Calculations on ordered In0.2Ga0.8P0.8Sb0.2 (space group R3m, #160) (+6.75% shear deformation between [11-20] and [1-100]) with HSE06 yield a calculated energy gap of 0.26 eV. Calculations on Ga4Sr2BaO9 (space group R32, #155) with HSE06 yield a calculated energy gap of 3.97 eV. With HSE06, we obtain for Rh2RuTi3 (space group P4/mmm, #123) a minimum optical phonon frequency ω_min at the Γ point (imaginary modes negative) of 100.3 cm⁻¹. Calculations on InAuGe2O6 (space group R3, #146) with SevenNet-0 (machine-learned potential) yield a G_VRH of 46.81 GPa, a Hill Young's modulus E_H of 122.7 GPa, a C11 of 225.5 GPa, a C12 of 109.2 GPa, a C13 of 52.67 GPa and a C33 of 140.1 GPa. With r2SCAN, we obtain for Pt3Ir (space group Pm-3m, #221) (fixed IrRh3 cell) a λ of 0.399 and an electronic mean free path at room temperature of 7.675 nm. Calculations on Al3InSc2N6 (space group P-3m1, #164) (+0.8% isotropic strain within the (0001) plane) with PET-OMAD-S (machine-learned potential) yield a κ_l,avg (300 K) of 10.29 W/(m K), a κ_L perpendicular to c at room temperature of 10.87 W/(m K), a c-axis lattice thermal conductivity at room temperature of 9.126 W/(m K) and an average lattice thermal conductivity of the isotopically pure crystal at room temperature of 10.30 W/(m K). Calculations on CaGa2As2 (space group R-3m) with HSE06 yield a calculated direct band gap of 0.444 eV. Calculations on Ti2SnZrTe8 (space group C2/m, #12) with LDA (remark: doubtful: it includes the strain energy of another functional's geometry) yield a formation enthalpy of -0.53 eV atom⁻¹. Calculations on SnMg2S3O (space group Cm, #8) (+3.6% shear deformation between [001] and [010]) with AM05 yield a calculated direct band gap of 0.441 eV. Calculations on Ga2GeSe (space group I-42d, #122) (at 2 gigapascals) with revM06 yield a calculated direct band gap of 2.768 eV. With r2SCAN+D3(BJ), we obtain for AsSeI (space group P3m1, #156) a calculated direct band gap of 1.431 eV. With r2SCAN, we obtain for ordered Ga0.5Al0.5N (space group Pmmn, #59) (at 2 gigapascals) a mean atomic volume of 8.8 A^3/atom. With PET-MAD-S 1.6 (machine-learned potential), we obtain for Al2In4AsSb5 (space group P3m1, #156) (remark: without LO-TO splitting) a highest phonon wavenumber at q = 0 (without LO–TO splitting) of 312 cm⁻¹. With SevenNet-l3i5 (machine-learned potential), we obtain for PdRb2F3Cl (space group Amm2, #38) (+6.75% shear deformation between [001] and [010]) a minimum optical phonon frequency ω_min at the Γ point (imaginary modes negative) of 51.18 cm⁻¹. Calculations on CdCaBaS3 (space group Cmcm, #63) with PBEsol yield a mean atomic volume of 24.9 A^3/atom. With r2SCAN, we obtain for InHgPSe (space group R3m, #160) a mean atomic volume of 27.4 A^3/atom. With HSE06, we obtain for RhNiY (space group P-6m2, #187) a C13 of 76.23 GPa, a C33 of 136.9 GPa, a C44 of 40.79 GPa, a Poisson's ratio (Voigt–Reuss–Hill average) of 0.348, a v_L (polycrystal) of 4.788 km s⁻¹ and a shear sound speed (polycrystalline) of 2.314 km s⁻¹. Calculations on SnBiAgS4 (space group Imma, #74) with r2SCAN yield a formation enthalpy of -0.41 eV atom⁻¹. With r2SCAN+SOC, we obtain for Ti3TaHf2N6 (space group R32, #155) a mean density of states in a window of roughly ±0.4 eV centred on E_F of 0.353 states/eV per atom. With HSE12, we obtain for LaS2 (space group C2/m) a mean atomic volume of 25.9 A^3/atom. When LaS2 (Pnma) is measured, the volume is 22.93 Å³/atom (diffraction). With r2SCAN, we obtain for wurtzite BP (space group P63mc, #186) (-0.8% uniaxial strain parallel to [0001]) a minimum optical phonon frequency ω_min at the Γ point (imaginary modes negative) of 222.7 cm⁻¹, a κ_l,avg (300 K) of 435.4 W/(m K), a κ_L perpendicular to c at room temperature of 457.5 W/(m K), a c-axis lattice thermal conductivity at room temperature of 391.2 W/(m K) and an average lattice thermal conductivity of the isotopically pure crystal at room temperature of 473.1 W/(m K). Measurements on unstrained BP (F-43m) find a thermal conductivity of 540 W/(m K) and a thermal conductivity of 350 W/(m K) (300 K). With PET-OMAD-S (machine-learned potential), we obtain for WZnBa2O6 (space group Fm-3m, #225) (+3.6% isotropic strain within the (110) plane) (remark: without LO-TO splitting) a highest phonon wavenumber at q = 0 (without LO–TO splitting) of 768 cm⁻¹. In experiments on unstrained WZnBa2O6 (Fm-3m), the highest zone-centre phonon is 822 cm⁻¹ (powder, Raman). With optB86b-vdW, we obtain for B5PAsSb3 (space group R3m, #160) (+0.75% isotropic strain within the (10-10) plane) a calculated direct band gap of 0.982 eV. With PBEsol, we obtain for ordered Cd0.2Hg0.4Zn0.4Se (space group I-4m2, #119) a G_VRH of 18.55 GPa, a Hill Young's modulus E_H of 50.15 GPa, a C11 of 85.56 GPa, a C12 of 33.30 GPa, a C13 of 49.41 GPa and a C33 of 72.73 GPa. Calculations on ordered InAs0.4Sb0.6 (space group R3m, #160) (+1.5% isotropic strain within the (11-20) plane) with r2SCAN (remark: without LO-TO splitting) yield a highest phonon wavenumber at q = 0 (without LO–TO splitting) of 203 cm⁻¹. Calculations on AlAgSe2 (space group P-4m2, #115) with PBEsol on HSE06 bands+SOC yield a directionally averaged electron mobility at room temperature of 616.9 cm² V⁻¹ s⁻¹, an ab-plane electron mobility μ_e at room temperature of 617.0 cm² V⁻¹ s⁻¹, a c-axis electron mobility μ_n (300 K) of 616.9 cm² V⁻¹ s⁻¹, a hole mobility μ_h at room temperature (averaged over directions) of 41.70 cm² V⁻¹ s⁻¹, a hole drift mobility μ_p (⊥ c, T = 300 K) of 40.02 cm² V⁻¹ s⁻¹ and a c-axis hole mobility at room temperature of 45.07 cm² V⁻¹ s⁻¹. With r2SCAN, we obtain for ordered Cd0.5Zn0.5SnBi2 (space group I-4, #82) (at 4.5 gigapascals) a mean density of states in a window of roughly ±0.2 eV centred on E_F of 0.044 states/eV per atom. With PBEsol+D3(BJ), we obtain for Cs2Ca2SbBi (space group P4mm, #99) a mean atomic volume of 40.2 A^3/atom. Calculations on Ba2CaScSb2 (space group P-4m2) with r2SCAN yield a formation enthalpy of -0.92 eV atom⁻¹. Calculations on ordered In0.8Al0.2P0.2As0.8 (space group R3m, #160) (ε = -3% along [11-20], all other strain components zero) with PBEsol yield a minimum optical phonon frequency ω_min at the Γ point (imaginary modes negative) of 31.42 cm⁻¹. With BEEF-vdW, we obtain for CuNi3Mn2 (space group P4/mmm, #123) (fixed Mn2Pd3Cu cell) a mean density of states in a window of roughly ±0.4 eV centred on E_F of 0.872 states/eV per atom and a largest local spin magnetic moment μ_spin of 3.887 μB. With r2SCAN+rVV10, we obtain for Fe2Pd2Al (space group R-3m) a formation enthalpy of -0.34 eV atom⁻¹.